First-principles data

Formula; Space group; Case; Method; Remark; Result; expt.
CrTi2NbN4; I-4m2; -; HSE06; -; largest spin moment on one atom 2.920 μB; -
SrCaV2O7; No. 5; -; r²SCAN+D3(BJ)-ATM; doubtful; mean electron mass 2.57 m_e; -
HfTiIr2Co2Ga2; No. 115; -; HISS; -; computed band gap 0.00 eV; -
AlPO4; No. 63; -; AK13; -; computed smallest direct gap 7.086 eV; -
SrFeAlSe4; No. 125; -; AM05; -; net moment 0.68 μB/atom; -
Hf5Fe4Ga; No. 123; -; LDA; -; "density of states within about 0.2 eV of the Fermi level 0.627 states/eV per atom; shear modulus (Hill average) 55.33 GPa; Young's modulus (Hill average) 150.5 GPa; elastic constant C11 282.4 GPa; elastic constant C12 93.78 GPa; elastic constant C13 163.2 GPa"; -
C2HgN2O2; No. 64; pressurized to 1.5 GPa; rev-vdW-DF2; -; computed band gap 3.48 eV; C2HgN2O2 (Cmce) at ambient pressure: optical gap 4.4 eV (optical measurement)
Ta2MoWSi2C6; No. 8; +1.2% isotropic strain within the (001) plane; HISS; -; "density of states within about 0.4 eV of the Fermi level 0.247 states/eV per atom; energy relative to the unstrained cell 4.029 meV/atom; mean in-plane stress, positive in tension 4.475 GPa"; -